Crystal; Symmetry; Method; Result; measured
hexagonal InGaO3; P63/mmc; MACE-MPA-0 (machine-learned potential); volume 12.0 Å³ per atom; volume 11.42 Å³/atom (diffraction)
Sr4Au3Sb; I4/mmm; LDA; volume 26.9 Å³ per atom; -
NaBaZrNbO₆; F4̄3m, No. 216; PBEsol; "density 5.414 g/cm³; mean distance to the nearest neighbour 2.175 Å; lattice constant a 8.145 Å; mean distance from the Zr site to its 6 nearest neighbours 2.087 Å"; -
Cd₃ZnS₃Te; P3m1, No. 156; PET-OMAD-S (machine-learned potential); volume 25.4 Å³ per atom; -